Computed values

| Formula | Symmetry | System | Functional | Result | observed |
|---|---|---|---|---|---|
| PbSiGe<sub>2</sub> | Pmm2 | under +2.25% shear between [100] and [001] | DFT (r2SCAN) | calculated band gap E<sub>g</sub> 0.00 eV | - |
| ZnHgI4 | P-4m2 | - | HSE06@PBE | calculated E<sub>g</sub> (direct) 2.482 eV | - |
| tetragonal CKPTi2 | P4mm, No. 99 | -2.25% (110) biaxial strain | MACE-MPA-0 (machine-learned potential) | energy relative to the unstrained structure 7.379 meV atom⁻¹; average in-plane stress (σ<sub>xx</sub> + σ<sub>yy</sub>)/2 (tensile > 0) -2.561 GPa | - |
| α-quartz SiO2 | P3121 | - | DFT (LDA) | calculated E<sub>g</sub> (direct) 5.817 eV | SiO2 (P42/mnm): optical gap = 8.75 eV (single crystal, 290 K, optical absorption threshold) |
| Ca<sub>3</sub>RuMnO<sub>7</sub> | I4mm | - | PBE+U | net spin moment 0.38 μB per atom | - |
| ZrAlB<sub>4</sub> | Pmmm | - | PET-MAD-S 1.6 (machine-learned potential) | bulk modulus B 180 GPa | - |
| Hf<sub>3</sub>GeO<sub>8</sub> | P-4m2 | lattice parameters set to Hf<sub>3</sub>SnO<sub>8</sub> values | DFT-PBE | calculated E<sub>g</sub> (direct) 0.945 eV | - |
| Ba3C | P63/mcm | - | PBE+D3(BJ) | electronic density of states near the Fermi level (within about 0.2 eV) 0.930 states/eV per atom | - |